Task: estimate the PBEsol with the coupling to phonons result for La6YTh in Fm-3m.
Answer: Sommerfeld coefficient γ 100.73 mJ/(mol K²)

Task: estimate the r²SCAN+rVV10 result for Ti2AuN MAX phase.
Answer: formation energy -1.26 eV/atom

Q: What does r2SCAN give for Mg5Ti2Si2C in P-3m1?
A: The volume is 17.5 Å³/atom.

Task: estimate the r2SCAN result for BaAl2Si2 in Cmcm.
Answer: width of the hyperbolic range of photon energy 0.02 eV, chroma C* 4, lightness L* 77, redness a* 2, yellowness b* -4 and least plasma energy over polarisations 1.77 eV

Task: estimate the HSE06, of the electrons alone, at long wavelengths result for Cs2Ti6O13 in C2/m.
Answer: birefringence 0.139 and refractive index 2.121

Q: What does PBEsol give for CaPdAs in P-6m2?
A: The rise of pressure for each kelvin at fixed volume and 300 K by PBEsol is 2.12 MPa/K.

Task: estimate the r²SCAN+rVV10 result for Ag2CuTaTe4 in P-42m.
Answer: density 6.78 g/cm³, energy above competing phases -6 meV/atom and cohesive energy 3.85 eV/atom

Q: What does r2SCAN give for Rh2Se3 in Pbcn?
A: The net magnetic moment is 0.00 μB/atom.

Q: What does r²SCAN+rVV10 give for As2Te2IBr in P3m1?
A: The volume is 30.3 Å³/atom.

Q: What does r2SCAN give for AuSb7Te in P3m1?
A: The mean absorption of a small sphere in water from 700 to 1350 nm is 2.3 μm² per μm³ and the mean absorption of a small sphere in water from 400 to 700 nm is 9.4 μm² per μm³.

Task: estimate the r2SCAN result for Zr2In2Pb5C in R-3m.
Answer: volume 25.1 Å³/atom

In experiments on Nb3Os (Pm-3n), the volume is 16.79 Å³/atom (diffraction).
Task: estimate the r2SCAN result for Nb3Os in Fm-3m.
Answer: volume 16.7 Å³/atom